Computed values

When SiGe (R-3m) (+3% uniaxial strain along [11-20]) is calculated with GGA-PBE, the volume is 22.5 Å³ per atom.

When NbAlO4 (P-4m2, #115) is calculated with MS2, the volume is 9.9 Å³ per atom.

When NbTiSr2O6 (P4/mmm, #123) is calculated with LAK (remark: doubtful: it includes the strain energy of another functional's geometry), the E_f is -3.27 eV atom⁻¹.

When Ti2Co2GeSi (Pmn21) is calculated with revTPSS, the average DOS within approximately ±0.4 eV of the Fermi level is 0.779 states/eV per atom.

We ran GGA-PBE on RuOsAs4 (P2/m, #10) and found that its volume is 17.3 Å³ per atom.

We ran GGA-PBE on ordered TiSi0.5Ge1.5 (C2, #5) (-1% uniaxial strain along [001]) and found that its volume is 15.6 Å³ per atom.

We ran GGA-PBE on ordered Ga0.75Al0.25As (Pm, #6) (+1.5% shear strain between [001] and [100]) and found that its electron effective mass m* is 0.04 m₀.

When Co3Nb3Ge2Si (P-62m, #189) is calculated with GGA-PBE (remark: doubtful), the maximum local spin moment is 0.421 Bohr magnetons.

When HoNi4S7 (Pmmn) is calculated with GGA-PBE, the length of lattice vector a is 4.393 angstrom, the unit cell dimension b is 16.01 angstrom and the length of lattice vector c is 5.824 angstrom.

When FeInO3 (P63/mmc, #194) is calculated with PET-OMat-S (machine-learned potential), the volume is 12.3 Å³ per atom. Experimentally, it has a volume of 11.67 Å³/atom (296 K, diffraction).

When TiTa8AlC6 (P-6m2) (+2.4% biaxial strain in the (0001) plane, other dimensions held) is calculated with GGA-PBEsol, the calculated VBM–CBM gap is 0.00 eV.

When PtTe2 (P-3m1, #164) is calculated with optB88-vdW, the average DOS within approximately ±0.2 eV of the Fermi level is 0.411 states/eV per atom, the G_Hill is 26.91 GPa, the Young's modulus (Voigt–Reuss–Hill average) is 67.76 GPa, the second-order elastic constant C11 is 135.6 GPa, the second-order elastic constant C12 is 43.59 GPa and the second-order elastic constant C13 is 28.15 GPa.

We ran GGA-PBE on NiCoRuGe6 (P3m1, #156) and found that its average DOS within approximately ±0.2 eV of the Fermi level is 0.446 states/eV per atom.

We ran PBE+rVV10L on hexagonal CoBaO3 (+1% biaxial strain in the (0001) plane) and found that its average DOS within approximately ±0.2 eV of the Fermi level is 0.475 states/eV per atom, its spin polarization near the Fermi level is -96.28 % and its maximum local spin moment is 0.774 Bohr magnetons. In the lab, unstrained CoBaO3 (hexagonal, chains of face-sharing CoO6 octahedra, P63/mmc) shows an ordered moment of 0.53 μB (for Co, neutron powder diffraction).

When TiAl3-type Ga3Ta is calculated with WC, the average DOS within approximately ±0.2 eV of the Fermi level is 0.204 states/eV per atom and the average Fermi velocity is 4.387 10⁵ m/s.

When rhombohedral FeF3 (+1.12% shear strain between [11-20] and [1-100]) is calculated with GGA-PBEsol, the net magnetization is 0.00 μB per atom.